Computed values

Calculations on AgIn [No. 194] with PET-OMAD-S (machine-learned potential) yield an atomic volume of 22.2 A^3/atom.

Calculations on niobium monoxide [No. 221] with r2SCAN+D3(BJ) yield an atomic volume of 12.4 A^3/atom. When it is measured, the volume is 12.44 Å³/atom (diffraction).

With r2SCAN+D3(BJ), we obtain for 1T-tantalum disulfide (+3.6% uniaxial strain parallel to [11-20]) an atomic volume of 19.8 A^3/atom. As measured, unstrained TaS2 (Fmm2) has a volume of 35.06 Å³/atom (diffraction).

With r2SCAN+SOC, we obtain for Ca2Cu2AsSb [P-6m2] (+1.2% biaxial strain in the (10-10) plane) an atomic volume of 22.0 A^3/atom.

Calculations on Na7BiO6 [R3] with MACE-MPA-0 (machine-learned potential) yield an atomic volume of 14.4 A^3/atom.

With rigid-ion Morse (force field), we obtain for cuprite (cuprous oxide) (-1.5% uniaxial strain parallel to [110]) an atomic volume of 12.9 A^3/atom. In the lab, unstrained Cu2O (Pn-3m) shows a volume of 12.97 Å³/atom (diffraction).

Calculations on AlTaO4 [C2/m] with HSE06 yield an atomic volume of 11.7 A^3/atom. In experiments on it, the volume is 11.73 Å³/atom (diffraction).

With rigid-ion Morse (force field), we obtain for Sr6ZrO8 [No. 225] (+1.5% uniaxial strain parallel to [111]) an atomic volume of 17.8 A^3/atom.

Calculations on AuCuGa2O4 [No. 187] (pressurized to 8 GPa) with r²SCAN yield an atomic volume of 11.0 A^3/atom.

With r²SCAN, we obtain for VPbO2 [R-3m] (+2% uniaxial strain along [1-100]) an atomic volume of 14.4 A^3/atom.

With PET-MAD-S 1.6 (machine-learned potential), we obtain for CaInSnH [No. 156] an atomic volume of 23.0 A^3/atom.

Calculations on nickel diselenide [No. 164] (+1.2% biaxial strain parallel to (0001)) with HSE06+D3(BJ) yield an atomic volume of 16.9 A^3/atom. In experiments on unstrained NiSe2 (Pa-3), the volume is 17.67 Å³/atom (diffraction).